DFT results

DFT-r2SCAN run on ErNiZnSi2 [P4/nmm] finished: volume = 15.4 Å³ per atom
DFT-r2SCAN run on SiO2 (silicon(IV) oxide) [Pm], (010) slab finished: ionization potential = 7.09 eV [lab value: SiO2 (amorphous): ionisation energy = 9.4 eV]
DFT-r2SCAN run on BaHfS3 (barium hafnium sulfide) [P6_3/mmc], (10-10) slab finished: ionization potential = 5.26 eV
a Pourbaix diagram (r2SCAN, with tabulated energies of ions and oxides) run on Na2BaCd4 [I4/mmm], pH: 7 finished: driving force to decompose in water at pH 7 and 0 V = 1.48 eV per atom, share of its atoms other than O and H that dissolve or leave as gas at pH 7 and 0 V = 100 %, volume of the solids with oxygen that it turns into at pH 7 and 0 V, over its own = 0.0